DFT results

At the MS2 level, cubic CdSe (F-43m, #216) shows a calculated energy band gap of 0.92 eV. In experiments on it, the band gap is 1.71 eV (zinc blende).
At the r²SCAN level, defect pyrochlore AgSbO3 shows a calculated energy band gap of 0.95 eV. Experiment gives it a band gap of 2.3 eV (powder, spectroscopic ellipsometry).
At the HSE06 level, InTaAs2Cl2 (Pm, #6) (-0.8% biaxial strain in the (001) plane) shows a calculated energy band gap of 0.00 eV.
According to LDA, α-CsPbI3 has a calculated energy band gap of 1.18 eV.
According to PBE0@PBE, CaAl2SnO6 (R-3, #148) (at 3 GPa) has a calculated energy band gap of 6.73 eV.
According to LDA, SrTiO3 (Amm2) (on the lattice of BaTiO3) has a calculated energy band gap of 2.39 eV. In the lab, unstrained SrTiO3 (Pm-3m) shows a band gap of 3.2 eV (298 K).
At the r2SCAN+D4 level, a 2D sheet of Sb2AsPO8 shows a calculated energy band gap of 4.19 eV.
At the PBE level, NiCu2Zn (P4/mmm, #123) (+1% biaxial strain in the (001) plane) shows a calculated energy band gap of 0.00 eV.
At the GW (G0W0 from PBE) level, ZrGeO4 (I-4m2, #119) shows a calculated energy band gap of 4.88 eV.
According to PBEsol, Y2ZnSe4 (P3m1, #156) (at 1.5 GPa) has a calculated energy band gap of 0.39 eV.
According to PBE, GaAlO3 (R-3) has a calculated energy band gap of 3.74 eV. In experiments on GaAlO3 (alloy, R-3c), the band gap is 6.45 eV (film, XPS energy-loss onset).
At the r²SCAN level, Ba2BiNbO6 (P4/mmm) (at 4 GPa) shows a calculated energy band gap of 0.00 eV. In experiments on Ba2BiNbO6 (double perovskite, R-3), the band gap is 2.8 eV (film, 300 K, UV-vis-NIR absorption).